Computed values

compound  symmetry  system  theory  remark  result  experiment
NiClI  -  sheet, -1% biaxial strain in its plane  LDA+U  -  maximum atom-resolved spin moment 1.477 Bohr magnetons  -
YScIn2N4  Cm  +2% biaxial strain in the (100) plane, other dimensions held  LDA  -  calculated band gap 1.1 eV  -
CrCl3 (chromium(III) chloride)  -  sheet  PBE  -  lowest zone-centre optic mode frequency (negative when imaginary) 104.0 cm^-1  -
Ge2Si  P3m1  -  PBE  -  calculated band gap 0.3 eV  -
PrOCl (praseodymium oxychloride)  P4/nmm  +3% biaxial strain in the (001) plane, other dimensions held  PBE  -  total magnetic moment per atom 0.7 μ_B/atom  -
ordered LuSi0.5Ge0.5  Pmn21  -  PBE  doubtful: it includes the strain energy of another functional's geometry  E_form -0.7 eV per atom  -
2H-germanium  -  +0.8% uniaxial strain along [11-20]  Tersoff (force field)  -  volume 23 Å3/atom  unstrained Ge (Fd-3m): volume 22.64 Å³/atom (298 K, diffraction)
NbRh  Pmma  +3% shear strain between [010] and [100]  PBEsol  -  calculated band gap 0.0 eV  unstrained NbRh (B19, Pmma): band gap 0 eV (a metal, no gap)
PbHg4S5  Imm2  +1% biaxial strain in the (100) plane  PBE+D3  -  average electron effective mass 0.55 m_e  -
K2TaBiO6  Fm-3m  -  MACE-MPA-0 (machine-learned potential)  -  Voigt–Reuss–Hill shear modulus 86.14 GPa; aggregate Young's modulus Y (VRH) 208.8 GPa; elastic constant C11 269.2 GPa; elastic constant C12 46.64 GPa; elastic constant C44 72.52 GPa; ν (Hill average) 0.212  -
ordered Ga0.5Al0.5As  P-4m2  -1.5% biaxial strain in the (001) plane  PET-OMAD-S (machine-learned potential)  -  volume 22 Å3/atom  -
Sc2Mn9Co3P7  Pm  -  PBE  -  lattice parameter a 9.083 angstrom; lattice parameter b 3.550 angstrom; lattice constant c 9.100 angstrom; ∠(a, c) of the conventional cell 119.9 °  -